| Compound | Symmetry | System | Method | Remark | Result | measured |
|---|---|---|---|---|---|---|
| Al1 Ga2 In1 O6 | R3 | substitutional Zn on the In site, 1 in 4 | PBE | - | lattice constant a 5.108 Å; lattice constant c 13.76 Å; mean distance from the doped site to its 6 nearest neighbours 2.166 Å; change in volume per atom -1.047 % | - |
| As1 B1 Ca3 O3 | P6<sub>3</sub>/mmc | neutral Ca vacancy (6-fold site), 48-atom cell | vdW-DF | doubtful: the moment doesn't fit the electron count, so bands are partly filled on this k-mesh | net spin moment of the cell 1.058 μB; largest spin moment on one atom 0.176 μB | - |
| Hf2Zr2Si3GeO16 | P-4m2 | - | SevenNet-0 (machine-learned potential) | - | energy of formation -3.02 eV/atom | - |
| Bi1 Sb3 Se2 Te4 | - | 2D sheet | HSE06 | - | ionization energy 5.42 eV | - |
| Se2 Ta1 | - | substitutional As on the Se site in a sheet, 1 in 24 | r²SCAN | doubtful: it includes the strain energy of another functional's geometry | substitution energy 1.68 eV | - |
| Mg1 P2 Sn1 | I-42d | - | MACE-MPA-0 (machine-learned potential) | - | volume 25.2 Å³/atom | - |
| Hf1 O15 Pb5 Ti4 | Cm | neutral Ti vacancy (site 2 of 4), 25-atom cell, from the pure elements | PET-OMat-S (machine-learned potential) | - | defect formation energy 11.33 eV | - |
| α-ThSi<sub>2</sub> | - | - | r²SCAN | - | density of states within about 0.4 eV of the Fermi level 0.639 states/eV per atom | - |
| SnGeSTe | Cm | (010) surface, 8.4 Å film | PBEsol | doubtful: it includes the strain energy of another functional's geometry | surface energy 0.34 J/m2 | - |
| Al2 Co1 Cu1 | Cmme | (110) face, 4.2 Å film | PBE | - | work function 4.59 eV | - |
| CdZnO2 | P3m1 | Bi substituting for Cd, 1 in 9 | PBEsol | - | substitution energy 0.24 eV | - |
| zinc-blende ZnSe | - | (110) face, 8.0 Å film | PBE0@PBE | - | electron affinity 3.14 eV | electron affinity 4.12 eV ((110) face, photoemission ionisation energy minus band gap) |
| Au3 Cu1 In2 | - | (110)-oriented film, about 8 Å thick | LDA | - | work function 4.81 eV | - |
| δ-GaSe | P6<sub>3</sub>mc | - | PBEsol+D3(BJ) | - | hole mass (harmonic mean over directions) 0.236 m_e | GaSe (P63mc): hole mass 2.16 m_e (film, 1 layer, in the basal plane, room-temperature ARPES) |
| In4AlP5 | Cm | - | HSE06 | - | calculated widest gap near the Fermi level 1.622 eV; calculated gap between filled and empty levels 1.622 eV | Al0.2In0.8P (P63mc): band gap 1.8 eV (nanostructure, 300 K, broad cathodoluminescence peak assigned to the shell) |
| o-SiP | - | - | MACE-MPA-0+D3(BJ) (machine-learned potential) | - | volume 19.9 Å³/atom | volume 20.64 Å³/atom (293 K, diffraction) |
| InScS3 | P63/mmc | - | PET-OMat-S (machine-learned potential) | - | energy of formation -1.10 eV/atom | - |
| Ga3P2As | Cm | neutral Ga vacancy (site 4 of 6), 36-atom cell | LDA | doubtful: the moment doesn't fit the electron count, so bands are partly filled on this k-mesh | net spin moment of the cell 0.500 μB; largest spin moment on one atom 0.051 μB | - |
| Al2 C1 S1 | R3m | (11-20) face, 6.8 Å film | PET-MAD-S 1.6 (machine-learned potential) | - | surface energy 1.14 J/m2 | - |
| α-SnSe | - | 2D sheet, 2 layers | HSE06@PBE | - | calculated band gap 1.25 eV | SnSe (alpha phase, Pnma): band gap 1.4 eV (few layers, film, 6 layers, 4.2 K, scanning tunneling spectroscopy) |
| Fe1 Se1 | - | 2D sheet | WC | - | density of states within about 0.4 eV of the Fermi level 0.742 states/eV per atom | - |
| Se1 Te1 Zn2 | P3m1 | neutral Te interstitial, 36-atom cell | PBE | - | largest shift of a host atom 1.241 Å | - |
| Mg1 S1 | P6<sub>3</sub>mc | (10-10) face, 3.5 Å film | PBEsol | - | electron affinity 2.65 eV | - |
| Hf1 N5 Nb1 Ti1 Zr2 | Imm2 | - | MACE-MPA-0 (machine-learned potential) | - | volume 11.4 Å³/atom | - |